optB88-vdW predicts that Cd3HgTe4 (Pm) (-3% uniaxial strain along [010]) has a volume of 36.7 Å³ per atom. PET-MAD-S 1.6 (machine-learned potential) gives intermetallic AuBiSn₂ (P-3m1) a volume of 27.5 Å³ per atom. PBE gives Pb2FeNbO6 (P4/mmm) (remark: not the ground state) a volume of 13.0 Å³ per atom. LDA gives tolbachite (CuCl₂) a volume of 19.5 Å³ per atom. In experiments on it, the volume is 21.92 Å³/atom (diffraction). PBEsol predicts that Al₅P₂As₃ (Cm) has a volume of 21.9 Å³ per atom. MACE-MPA-0 (machine-learned potential) gives ZrSiGe₂ (P3m1) a volume of 24.2 Å³ per atom. PET-MAD-S 1.6 (machine-learned potential) gives FeSb₂S₄ (Pnma) (9 GPa) a volume of 17.8 Å³ per atom. In experiments on FeSb2S4 (Pnma) at ambient pressure, the volume is 21.65 Å³/atom (diffraction). vdW-DF predicts that HfZrTi₂O₈ (hafnium zirconium titanium oxide) (C222) (biaxially strained by -1% in the (100) plane) has a volume of 13.3 Å³ per atom. PBE predicts that SrBF₄I (F-43m) has a volume of 18.4 Å³ per atom. r2SCAN gives intermetallic W₃Mo (R-3m) (biaxially strained by +1% in the (0001) plane) a volume of 16.1 Å³ per atom. PBE gives GeSi₂N₄ (P2₁/m) a volume of 11.3 Å³ per atom. r²SCAN+D3(BJ) predicts that CdHgTe₂ (cadmium mercury telluride) (Cm) has a volume of 34.7 Å³ per atom.